{"compound": "monoclinic WMoS4", "space_group": "Pm, #6", "method": "r2SCAN", "remark": "doubtful", "me* [m_e]": 0.61}
{"compound": "cubic Re3CuZn4", "space_group": "Im-3m, #229", "method": "PBE", "average volume per atom [A^3/atom]": 14}
{"compound": "cubic Ta2MoCd", "space_group": "Fm-3m, #225", "method": "PET-MAD-S 1.6 (machine-learned potential)", "lowest Γ-point phonon frequency excluding acoustic modes (imaginary reported as negative) [cm⁻¹]": 103.8}
{"compound": "zinc-blende BP", "method": "PBE+D3(BJ)", "E_form [eV per atom]": -0.5, "measured": "formation enthalpy -27.6 kcal/mol (cubic, 298 K)"}
{"compound": "tetragonal In2AlAs3", "space_group": "I-4m2, #119", "method": "PBE", "lattice constant a [angstrom]": 4.263, "unit-cell parameter c [angstrom]": 18.09, "density [g/cm³]": 4.863, "mean nearest-neighbour distance [angstrom]": 2.586}
{"compound": "monoclinic Pt8GeSi7", "space_group": "Pm, #6", "system": "sheared by +3% between the [100] and [001] axes", "method": "PBEsol", "DOS near EF (about ±0.4 eV) [states/eV per atom]": 0.257, "strain energy Es [meV per atom]": 4.268, "τ_shear [GPa]": 3.024}
{"compound": "Be2Ta3", "space_group": "P4/mbm", "method": "PBEsol", "E_form [eV per atom]": -0.2}
{"compound": "TaMnFe", "space_group": "Amm2", "system": "-2% uniaxial strain along [100]", "method": "PBEsol", "DOS near EF (about ±0.4 eV) [states/eV per atom]": 1.292, "spin polarization ratio near the Fermi energy [%]": -1.74, "highest spin magnetic moment among all atomic sites [Bohr magnetons]": 0.575, "strain energy Es [meV per atom]": 5.640, "uniaxial stress (tension positive) [GPa]": -7.054}
{"compound": "AlN", "space_group": "Fm-3m", "method": "LDA", "computed lowest direct band-gap energy E_dir [eV]": 5.742, "measured": "AlN (F-43m): smallest direct gap 5.93 eV (film, spectroscopic ellipsometry)"}
{"compound": "GeSc2Te4", "space_group": "I-4m2", "method": "PBEsol", "E_form [eV per atom]": -0.9}
{"compound": "monoclinic YScTi2O7", "space_group": "C2, #5", "method": "PBEsol", "average volume per atom [A^3/atom]": 14}
{"compound": "trigonal CdHgZnTe3", "space_group": "P3m1, #156", "method": "PET-OMat-S+D3(BJ) (machine-learned potential)", "E_form [eV per atom]": -0.3}
{"compound": "rhombohedral CdSnSSe", "space_group": "R3m, #160", "system": "with the lattice vectors of PbSnSSe", "method": "PBE", "computed lowest direct band-gap energy E_dir [eV]": 0.588}
{"compound": "AuSbS2", "space_group": "P3m1", "system": "at 2 GPa", "method": "PET-MAD-S 1.6 (machine-learned potential)", "average volume per atom [A^3/atom]": 25}
{"compound": "ilmenite-type MnNiO3", "space_group": "R-3", "system": "+1.6% biaxial strain in the (0001) plane", "method": "PBEsol", "lattice constant a [angstrom]": 4.929, "unit-cell parameter c [angstrom]": 13.18, "density [g/cm³]": 5.809, "mean nearest-neighbour distance [angstrom]": 1.897, "d_min(Mn–first shell) [angstrom]": 1.881, "longest Mn bond length in the first coordination shell [angstrom]": 1.949, "measured": "unstrained MnNiO3 (ilmenite, R-3): a = 4.901 Å (298 K)"}
{"compound": "hexagonal Li2Ag", "space_group": "P6/mmm, #191", "method": "WC", "DOS near EF (about ±0.2 eV) [states/eV per atom]": 0.363, "avg. Fermi velocity vF [10⁵ m/s]": 7.957, "C12 [GPa]": 25.79}
{"compound": "tetragonal Ge5SnN8", "space_group": "I-4, #82", "method": "PET-MAD-S 1.6 (machine-learned potential)", "average volume per atom [A^3/atom]": 12}
{"compound": "orthorhombic BaSrCoNiO5", "space_group": "Pmmm, #47", "system": "-3% equibiaxial strain in (100)", "method": "PBE", "lattice constant a [angstrom]": 3.878, "b-axis lattice constant [angstrom]": 5.411, "unit-cell parameter c [angstrom]": 5.427, "density [g/cm³]": 6.161, "mean nearest-neighbour distance [angstrom]": 2.059, "d_min(Sr–first shell) [angstrom]": 2.698}
{"compound": "tetragonal In2AsBi", "space_group": "P-4m2, #115", "system": "with the lattice vectors of In2AsSb", "method": "PBEsol", "DOS near EF (about ±0.2 eV) [states/eV per atom]": 0.395, "avg. Fermi velocity vF [10⁵ m/s]": 10.06}
{"compound": "rock-salt BaSe", "space_group": "Fm-3m, #225", "system": "-0.75% equibiaxial strain in (001)", "method": "PBEsol", "average volume per atom [A^3/atom]": 35, "measured": "unstrained BaSe (Fm-3m): volume 35.94 Å³/atom (diffraction)"}
{"compound": "trigonal Ti3Nb3C4Si2", "space_group": "P3m1, #156", "method": "SevenNet-l3i5 (machine-learned potential)", "G_Hill [GPa]": 97.87, "modulus of elasticity (Hill average) [GPa]": 251.0, "C11 [GPa]": 326.4, "C12 [GPa]": 134.1, "C13 [GPa]": 136.3, "C33 [GPa]": 270.3}
{"compound": "orthorhombic ZrPdSi2", "space_group": "Pmc2_1, #26", "method": "PBE", "DOS near EF (about ±0.2 eV) [states/eV per atom]": 0.372}
{"compound": "orthorhombic Cu2MnSn", "space_group": "Cmcm, #63", "system": "-1.5% equibiaxial strain in (100)", "method": "r2SCAN", "net magnetization [μB per atom]": 1.0, "measured": "unstrained Cu2MnSn (Fm-3m): saturation moment per atom 1.02 μB"}
{"compound": "rhombohedral Al2PSb", "space_group": "R3m, #160", "system": "-1.6% equibiaxial strain in (0001)", "method": "PET-MAD-S 1.6 (machine-learned potential)", "remark": "without LO-TO splitting", "highest-frequency Γ mode without LO–TO splitting [cm⁻¹]": 414}